- AlAs2Ga2N [Imm2], +0.75% axial strain in the [100] direction: DFT (r2SCAN) lattice constant a 3.733 Å, lattice constant b 3.776 Å, lattice constant c 15.41 Å, density 5.050 g/cm³, mean distance to the nearest neighbour 2.221 Å, shortest distance from Al to its first shell of neighbours 2.027 Å
- Co3Al [Fm-3m]: DFT-PBEsol lattice constant a 5.599 Å, density 7.711 g/cm³, mean distance to the nearest neighbour 2.424 Å
- S5SeSn3 [R3], -0.75% axial strain in the [11-20] direction: r2SCAN+D3(BJ) lattice constant a 6.381 Å, lattice constant c 18.08 Å, density 4.673 g/cm³, mean distance to the nearest neighbour 2.574 Å, shortest distance from Sn to its first shell of neighbours 2.559 Å, longest distance from Sn to its first shell of neighbours 2.683 Å
- BaO8P2Si [C2/m], under an applied pressure of 1.5 GPa: DFT (r2SCAN) lattice constant a 7.830 Å, lattice constant b 4.968 Å, lattice constant c 7.601 Å, density 4.007 g/cm³, mean distance to the nearest neighbour 1.647 Å, shortest distance from Ba to its first shell of neighbours 2.749 Å
- Cd5S4Se [Cm], +3% axial strain in the [010] direction: hybrid DFT (HSE06) lattice constant a 13.88 Å, lattice constant b 4.324 Å, lattice constant c 10.22 Å, density 4.847 g/cm³, mean distance to the nearest neighbour 2.562 Å, shortest distance from S to its first shell of neighbours 2.549 Å
- 1T-PdSe2 [P-3m1]: DFT (r2SCAN) lattice constant a 3.758 Å, lattice constant c 5.032 Å, density 7.133 g/cm³, mean distance to the nearest neighbour 2.527 Å, shortest distance from Pd to its first shell of neighbours 2.527 Å, longest distance from Pd to its first shell of neighbours 2.527 Å; vs experimental value: PdSe2 (distorted pyrite-type orthorhombic, Pbca): density 6.77 g/cm³
- Se4TeZn5 [Imm2]: DFT-PBEsol lattice constant a 4.049 Å, lattice constant b 20.24 Å, lattice constant c 5.709 Å, density 5.469 g/cm³, mean distance to the nearest neighbour 2.455 Å, mean distance from Se to its 4 nearest neighbours 2.450 Å
- InN4Sc2Y [Pmm2], +1% isotropic strain within the (010) plane: DFT (r2SCAN) lattice constant a 3.324 Å, lattice constant b 4.630 Å, lattice constant c 6.636 Å, density 5.686 g/cm³, mean distance to the nearest neighbour 2.290 Å, shortest distance from Sc to its first shell of neighbours 2.267 Å
- HfS [I41md], -2% isotropic strain within the (001) plane: DFT (r2SCAN) lattice constant a 3.330 Å, lattice constant c 12.03 Å, density 10.48 g/cm³, mean distance to the nearest neighbour 2.567 Å, shortest distance from Hf to its first shell of neighbours 2.567 Å, longest distance from Hf to its first shell of neighbours 2.592 Å
- CuGaI4 [I-4], under an applied pressure of 1 GPa: hybrid DFT (HSE06) lattice constant a 6.134 Å, lattice constant c 11.44 Å, density 4.947 g/cm³, mean distance to the nearest neighbour 2.574 Å, shortest distance from Ga to its first shell of neighbours 2.565 Å, longest distance from Ga to its first shell of neighbours 2.565 Å; vs experimental value: CuGaI4 (I-4) at ambient pressure: a = 6.123, c = 11.497 Å (diffraction)
- K4GaBr5 [I4], +2% biaxial strain in the (001) plane: DFT (r2SCAN) lattice constant a 10.56 Å, lattice constant c 6.550 Å, density 2.846 g/cm³, mean distance to the nearest neighbour 3.169 Å, shortest distance from Ga to its first shell of neighbours 2.764 Å, longest distance from Ga to its first shell of neighbours 3.299 Å
- AlHfIrMg [F-43m]: hybrid DFT (HSE06) lattice constant a 6.382 Å, density 10.78 g/cm³, mean distance to the nearest neighbour 2.763 Å, mean distance from Hf to its 8 nearest neighbours 2.764 Å
- Al2CO [I-42d]: DFT (r2SCAN) lattice constant a 4.409 Å, lattice constant c 9.172 Å, density 3.054 g/cm³, mean distance to the nearest neighbour 1.922 Å, shortest distance from Al to its first shell of neighbours 1.909 Å, longest distance from Al to its first shell of neighbours 1.962 Å; vs experimental value: Al2CO (wurtzite type, P63mc): density 3.09 g/cm³ (X-ray density, x-ray diffraction)
- CaRh3Sn2 [P6mm]: DFT (r2SCAN) lattice constant a 5.791 Å, lattice constant c 4.116 Å, density 8.143 g/cm³, mean distance to the nearest neighbour 2.705 Å
- CdPb4S3Se2 [I4mm], +2.25% isotropic strain within the (110) plane: hybrid DFT (HSE06) lattice constant a 4.274 Å, lattice constant c 30.40 Å, density 7.151 g/cm³, mean distance to the nearest neighbour 2.786 Å, shortest distance from Se to its first shell of neighbours 2.783 Å, longest distance from Se to its first shell of neighbours 3.497 Å
- Cl2PtS2 [C2/m], +1.6% axial strain in the [010] direction: HSE06+D3 lattice constant a 13.81 Å, lattice constant b 3.641 Å, lattice constant c 4.282 Å, density 5.146 g/cm³, mean distance to the nearest neighbour 2.211 Å, shortest distance from S to its first shell of neighbours 2.061 Å
- Zn2PN3 [Cmc21], +2% biaxial strain in the (010) plane: DFT (r2SCAN) lattice constant a 9.516 Å, lattice constant b 5.371 Å, lattice constant c 5.030 Å, density 5.265 g/cm³, mean distance to the nearest neighbour 1.763 Å, shortest distance from N to its first shell of neighbours 1.621 Å; vs experimental value: Zn2PN3 (Cmc21): a = 9.418, b = 5.44, c = 4.948 Å (powder X-ray diffraction, on the paper's own axes)
- AlMg4 [Immm]: DFT (r2SCAN) lattice constant a 3.123 Å, lattice constant b 4.318 Å, lattice constant c 15.57 Å, density 1.964 g/cm³, mean distance to the nearest neighbour 3.029 Å
- O3RuY [Pnma], +0.8% isotropic strain within the (010) plane: DFT-PBEsol lattice constant a 5.865 Å, lattice constant b 7.437 Å, lattice constant c 5.159 Å, density 7.024 g/cm³, mean distance to the nearest neighbour 2.074 Å, shortest distance from Ru to its first shell of neighbours 2.010 Å; vs experimental value: O3RuY (Pnma): a = 5.825, b = 7.554, c = 5.209 Å (300 K, synchrotron X-ray powder refinement, on the paper's own axes)
- AuPS2 [Cm]: HSE06+D3 lattice constant a 11.66 Å, lattice constant b 3.582 Å, lattice constant c 4.312 Å, density 5.501 g/cm³, mean distance to the nearest neighbour 2.080 Å, β of the conventional cell 101.8 °
- B2NP [R3m], +1.5% isotropic strain within the (0001) plane: DFT (r2SCAN) lattice constant a 2.959 Å, lattice constant c 28.45 Å, density 3.076 g/cm³, mean distance to the nearest neighbour 1.696 Å, shortest distance from N to its first shell of neighbours 1.529 Å, longest distance from N to its first shell of neighbours 1.783 Å
- BeCN2 [I-4m2]: DFT (r2SCAN) lattice constant a 2.970 Å, lattice constant c 8.571 Å, density 2.154 g/cm³, mean distance to the nearest neighbour 1.352 Å
- Co3N [P6322], +1.5% axial strain in the [0001] direction: DFT (r2SCAN) lattice constant a 4.510 Å, lattice constant c 4.340 Å, density 8.289 g/cm³, mean distance to the nearest neighbour 1.870 Å, shortest distance from Co to its first shell of neighbours 1.870 Å, longest distance from Co to its first shell of neighbours 1.870 Å; vs experimental value: unstrained Co3N (hexagonal close-packed): density 7.92 g/cm³
- L12 Ni3Si: DFT (r2SCAN) lattice constant a 3.465 Å, density 8.153 g/cm³, mean distance to the nearest neighbour 2.450 Å, shortest distance from Ni to another atom 2.450 Å; vs experimental value: a = 3.5 Å (L1_2), density 7.87 g/cm³ (cubic, calculated from X-ray lattice constants)
- Ni2Si2Ta [I4/mmm]: DFT (r2SCAN) lattice constant a 3.575 Å, lattice constant c 9.895 Å, density 9.307 g/cm³, mean distance to the nearest neighbour 2.338 Å
- alpha-O3SiSr [C2/c], +0.8% isotropic strain within the (100) plane: hybrid DFT (HSE06) lattice constant a 12.31 Å, lattice constant b 7.225 Å, lattice constant c 10.98 Å, density 3.596 g/cm³, mean distance to the nearest neighbour 1.785 Å, shortest distance from O to its first shell of neighbours 1.592 Å; vs experimental value: O3SiSr (C2/c): a = 12.305, b = 7.129, c = 10.861 Å (single crystal, single-crystal diffraction, on the paper's own axes); unstrained O3SiSr (monoclinic, C2/c): density 3.65 g/cm³
- Au2AgIn2Sn [P-4m2], -0.75% biaxial strain in the (001) plane: DFT (r2SCAN) lattice constant a 4.608 Å, lattice constant c 6.520 Å, density 10.20 g/cm³, mean distance to the nearest neighbour 2.821 Å, shortest distance from Sn to its first shell of neighbours 2.817 Å, longest distance from Sn to its first shell of neighbours 2.817 Å
- Ta3W2Mo [P2/m]: DFT (r2SCAN) lattice constant a 2.820 Å, lattice constant b 4.566 Å, lattice constant c 7.823 Å, density 16.59 g/cm³, mean distance to the nearest neighbour 2.714 Å, β of the conventional cell 90.94 °
- Al2SSe3Tl2 [P3m1]: DFT (r2SCAN) lattice constant a 3.724 Å, lattice constant c 15.38 Å, density 6.579 g/cm³, mean distance to the nearest neighbour 2.722 Å
- BrSeV [P21/m], under an applied pressure of 2 GPa: HSE06+D3 lattice constant a 5.998 Å, lattice constant b 3.601 Å, lattice constant c 6.068 Å, density 5.316 g/cm³, mean distance to the nearest neighbour 2.467 Å, shortest distance from Se to its first shell of neighbours 2.389 Å
- LuO8Ta2Y [C2]: DFT (r2SCAN) lattice constant a 6.953 Å, lattice constant b 10.90 Å, lattice constant c 5.042 Å, density 8.660 g/cm³, mean distance to the nearest neighbour 1.957 Å, β of the conventional cell 130.8 °
- MgCd4Se5 [R3m], -1.2% biaxial strain in the (0001) plane: hybrid DFT (HSE06) lattice constant a 4.268 Å, lattice constant c 53.37 Å, density 5.141 g/cm³, mean distance to the nearest neighbour 2.623 Å, shortest distance from Se to its first shell of neighbours 2.576 Å, longest distance from Se to its first shell of neighbours 2.657 Å